DFT results

InAlSb2 (P-4m2), +1.6% uniaxial strain along [001] by PET-MAD-S 1.6+D3(BJ) (machine-learned potential) -> average volume per atom 32 Å^3/atom
molybdenum phosphide (MoP) (P-6m2), at 5 gigapascals by GGA-PBEsol -> average volume per atom 14 Å^3/atom [experiment: MoP (P-6m2) at ambient pressure: volume 14.35 Å³/atom (diffraction)]
NiFe (Fmmm) by GGA-PBEsol -> average volume per atom 11 Å^3/atom [experiment: NiFe (P4/mmm): volume 11.49 Å³/atom (diffraction)]
zinc tin nitride (ZnSnN2) (P-6m2) by PBE+D3(BJ) -> average volume per atom 15 Å^3/atom
hcp Zn (P63/mmc), +2.25% biaxial strain in the (11-20) plane by vdW-DF -> average volume per atom 16 Å^3/atom [experiment: unstrained Zn (P63/mmc): volume 15.21 Å³/atom (diffraction)]
In2B2P3Sb (Cmm2) by PET-OMAD-S (machine-learned potential) -> average volume per atom 19 Å^3/atom
SiSn (P3m1), -1% equibiaxial strain in (0001) by GGA-PBEsol -> average volume per atom 26 Å^3/atom
ZrPtSi (Pnma) by PET-OMat-S+D3(BJ) (machine-learned potential) -> average volume per atom 16 Å^3/atom [experiment: volume 16.17 Å³/atom (295 K, diffraction)]
VTi3Si4 (Pmmm) by GGA-PBEsol -> average volume per atom 14 Å^3/atom
Hf6CN5 (P-3m1), under uniaxial strain of -0.5% in the [1-100] direction by PET-OMat-S (machine-learned potential) -> average volume per atom 12 Å^3/atom
Ni4SiGe3 (Pm) by SevenNet-l3i5 (machine-learned potential) -> average volume per atom 13 Å^3/atom
B-alpha cesium tin iodide, under uniaxial strain of -1.2% in the [111] direction by r2SCAN meta-GGA -> average volume per atom 49 Å^3/atom [experiment: unstrained CsSnI3 (Pnma): volume 43.59 Å³/atom (300 K, diffraction)]
Al3InP4 (Amm2), +0.75% uniaxial strain along [100] by GGA-PBE -> average volume per atom 22 Å^3/atom
CdHgTe2 (P3m1), -2% biaxial strain in the (0001) plane by GGA-PBEsol -> average volume per atom 33 Å^3/atom
trigonal tellurium (P3121) by r2SCAN+D3(BJ) -> average volume per atom 34 Å^3/atom [experiment: volume 33.94 Å³/atom (diffraction)]
orthorhombic platinum silicide (Pnma) by r2SCAN meta-GGA -> average volume per atom 15 Å^3/atom [experiment: volume 14.79 Å³/atom (diffraction)]
MgZn2HgSe4 (Pmm2) by r2SCAN meta-GGA -> average volume per atom 25 Å^3/atom
Ru5Rh (P-3m1), +2.4% equibiaxial strain in (0001) by AM05 -> average volume per atom 14 Å^3/atom
double perovskite barium zinc tungstate by MACE-MPA-0 (machine-learned potential) -> average volume per atom 14 Å^3/atom [experiment: volume 13.37 Å³/atom (diffraction)]
PrPtNiGa2 (P21/c) by GGA-PBE -> average volume per atom 19 Å^3/atom
Re3CuZn4 (Im-3m) by GGA-PBEsol -> average volume per atom 13 Å^3/atom
Ni3Au3Sn2 (R-3m) by GGA-PBEsol -> average volume per atom 16 Å^3/atom
ZnGa2S4 (Ama2) by GGA-PBEsol -> average volume per atom 21 Å^3/atom
V2CN (P4/mmm), -0.8% equibiaxial strain in (110) by r2SCAN meta-GGA -> average volume per atom 9 Å^3/atom
Pb2SSe (R-3m) by GGA-PBE -> average volume per atom 29 Å^3/atom
MnGeS2 (C2/m) by MACE-MPA-0 (machine-learned potential) -> average volume per atom 19 Å^3/atom
GeSi11 (P3m1) by GFN1-xTB (tight binding) -> average volume per atom 22 Å^3/atom
anatase titanium dioxide (I41/amd), at 8 gigapascals by rigid-ion Morse (force field) -> average volume per atom 11 Å^3/atom [experiment: TiO2 (I41/amd) at ambient pressure: volume 11.17 Å³/atom (diffraction)]
rock-salt zirconium nitride, +2.4% equibiaxial strain in (001) by WC -> average volume per atom 12 Å^3/atom [experiment: unstrained ZrN (Fm-3m): volume 11.99 Å³/atom (diffraction)]
silicon carbide (SiC) (P63/mmc) by PBE+D3(BJ) -> average volume per atom 8 Å^3/atom [experiment: SiC (R3m): volume 10.33 Å³/atom (diffraction)]
LiAgTaNbO6 (R3) by PET-MAD-S 1.6 (machine-learned potential) -> average volume per atom 12 Å^3/atom
Ni7AuIn4 (P-6m2), at 16 gigapascals by GGA-PBEsol -> average volume per atom 13 Å^3/atom